DFT results

Y2CuSe [Cmcm] / DFT-r2SCAN / N(E) within ~0.2 eV of EF: 0.570 states/eV per atom
RhAl3(0001) [P63/mmc], 15.5 Å thick / DFT-PBEsol / surface energy γ: 1.58 J m⁻²
CaTi2WO8 [C2/m] / optB86b-vdW / computed band gap: 2.12 eV
MnAg2Au6Cu2 [C2/m] / DFT-HSE06 / computed band gap: 0.00 eV
yttrium(III) selenide(10-11) [R-3c], 8.8 Å thick / DFT-PBEsol / E_vac − E_CBM: 4.51 eV
Nb10Si6C [P-31m], neutral Nb vacancy (site 3 of 3), 34-atom cell / DFT-PBEsol / N(E) within ~0.4 eV of EF: 0.472 states/eV per atom
gallium(II) sulfide [Pnnm], neutral vacant S site, 64-atom simulation cell / DD-RSH-CAM / computed maximum gap around the Fermi energy: 2.346 eV / computed E_gap (HOMO-LUMO): 2.346 eV [measured: undoped GaS (P63/mmc): band gap = 2.55 eV (derivative of transmittance and reflectance spectra)]
HfNiSiGe [Pm] / DFT-PBEsol / V/N: 14.8 Å³/atom
Sr2Ag2NiO2Se2 [I4/mmm], neutral interstitial Sr, 36-atom simulation cell / BEEF-vdW (remark: doubtful) / N(E) within ~0.4 eV of EF: 0.264 states/eV per atom / total magnetic moment per cell: 1.867 Bohr magnetons
Ti2CAs(11-20) [R-3m], 9.5 Å thick / DFT-PBEsol / workfunction: 4.27 eV
In5AlAs2Sb4 [Pmm2], neutral In-on-Sb antisite (site 4 of 4), pure-element reservoirs, 24-atom supercell / DFT-PBEsol (remark: doubtful) / defect formation enthalpy ΔHf: 0.04 eV
ordered Mg0.5Zn0.5Ag [Fm-3m] / DFT-PBEsol / N(E) within ~0.4 eV of EF: 0.273 states/eV per atom
La3B2N4 [Immm] / DFT-PBEsol / N(E) within ~0.2 eV of EF: 0.150 states/eV per atom
NbFeNi2 [I4/mmm], (100) surface, 3.6 Å film / HSEsol / N(E) within ~0.2 eV of EF: 0.349 states/eV per atom / degree of spin polarisation around EF: -33.97 % / maximum atom-resolved spin moment: 3.052 Bohr magnetons
MgY2Sc [P4mm], neutral Mg interstitial, 32-atom cell / HISS / N(E) within ~0.4 eV of EF: 0.915 states/eV per atom
Cd4GeSe6 [Cc], substitutional In on the Cd site (site 2 of 4), 1 out of 16 / DFT-PBEsol / ΔE_sub: 0.49 eV
Sc5Ga2N7 [C2/m] / DFT-r2SCAN / V/N: 10.9 Å³/atom
Li2Cu2In8AsP3S8 [Pm] / DFT-r2SCAN / V/N: 23.4 Å³/atom
MgZr6Sn [P-6m2], substitutional Sc on the Zr site (site 1 of 2), 1 out of 18 / DFT-HSE06 / ΔE_sub: 0.11 eV
LaFeSi2(100) [Cmcm], 6.2 Å thick / DFT-PBEsol / net spin moment: 0.33 μB per atom
VSn2S5Se [Cm], 2D form, 1 layer thick / r²SCAN+D3(BJ) (remark: doubtful: it includes the strain energy of another functional's geometry) / ΔEf: -0.55 eV per atom
Ta2MoFe [Fm-3m] / PET-OMat-S (machine-learned potential) / ΔEf: -0.17 eV per atom
Mo3ReS4Se4 [Pmm2], neutral vacant Se site (next to 1 Mo and 2 Re), pure-element reservoirs, 24-atom supercell / rVV10 / defect formation enthalpy ΔHf: 1.59 eV
In2Al4P5Sb [P3m1], neutral P-on-In antisite (next to 4 P), pure-element reservoirs, 36-atom supercell / DFT (LDA) (remark: doubtful: it includes the strain energy of another functional's geometry) / defect formation enthalpy ΔHf: 2.14 eV